Simulation summary

BEEF-vdW gives TaNbMo6 in P4/mmm a density of states within about 0.2 eV of the Fermi level of 0.501 states/eV per atom. r²SCAN+D4 predicts that silver gold zinc chloride (AgAuZnCl4) in I-4 has an electron effective mass of 0.36 m_e. HSE06 predicts that K2AgLiTeSe in I212121 has a formation energy of -1.0 eV/atom. PBEsol predicts that strontium cadmium sulfide (Sr4CdS5) in I4/mmm (remark: without LO-TO splitting) has a highest zone-center phonon of 321 cm-1. r²SCAN gives intermetallic Pd6Pt2Ag in Immm a mean distance from Pd to its 12 nearest neighbours of 2.781 Å. HSE06 gives Ti2SiGe3 in P3m1 a theoretical band gap of 0.7 eV. LDA gives cubic YOH in F-43m a highest zone-centre vibration of the computed cell of 1103 cm⁻¹. PBEsol gives copper indium oxide (Cu2InO4) in I41/a (remark: doubtful) a formation energy of -1.0 eV/atom. HSE06 gives intermetallic SrCa2Ga4 in Immm (+3.6% biaxial strain in the (001) plane) a theoretical band gap of 0.0 eV. PET-MAD-S 1.6 (machine-learned potential) predicts that CGe2Pb5 in I-42m has an elastic constant C44 of 24.59 GPa, a highest zone-centre vibration of the computed cell of 461.4 cm⁻¹, a Poisson's ratio (Hill average) of 0.316, a longitudinal speed of sound in a polycrystal of 3.040 km/s, a transverse speed of sound in a polycrystal of 1.576 km/s and an elastic Debye temperature of 168.7 K. PET-MAD-S 1.6+D3(BJ) (machine-learned potential) gives Cd5MgSe3Te3 in P3m1 a volume of 31 Å³/atom. HSE03 gives intermetallic Ag2ZnCd in I-4m2 a theoretical band gap of 0.0 eV. HSE12 predicts that MgZn2S3 in P3m1 (at 2 GPa) has a theoretical band gap of 4.1 eV. DD-PBE0 gives MgCdSSe in P3m1 (-0.5% biaxial strain in the (0001) plane) a theoretical smallest direct gap of 2.557 eV. r²SCAN gives intermetallic NbMnFeSn in F-43m an electron effective mass of 0.36 m_e. HSE06 gives rubidium strontium tantalum oxide (RbSr2TaO5) in Immm a bulk modulus of 104 GPa. TPSS predicts that Zr3CN2 in Cm (on the lattice of Nb3CN2) has a density of states within about 0.2 eV of the Fermi level of 0.502 states/eV per atom. PET-OMat-S+D3(BJ) (machine-learned potential) predicts that Bi4Sb2S3 in P-3m1 has a lowest optical phonon at the zone centre (negative if imaginary) of 21.83 cm⁻¹. r²SCAN predicts that rhombohedral elemental antimony in R-3m (+1% biaxial strain in the (11-20) plane, other dimensions held) has a mean distance to the nearest neighbour of 2.927 Å, a shortest distance from Sb to its first shell of neighbours of 2.927 Å and a longest distance from Sb to its first shell of neighbours of 2.934 Å. PBEsol predicts that CsHF in C2/m (+0.75% uniaxial strain along [100]) has a volume of 23 Å³/atom. LDA gives SiSn in I212121 a theoretical band gap of 0.2 eV. HISS predicts that Li5NBr2 in Immm (at 8 GPa) has a theoretical band gap of 4.0 eV. HSE06 predicts that sodium metagallate in I-42d has a theoretical smallest direct gap of 4.512 eV. PBEsol gives caesium hexafluorozirconate in P-3m1 a volume of 19 Å³/atom. As measured, it has a volume of 19.81 Å³/atom (diffraction).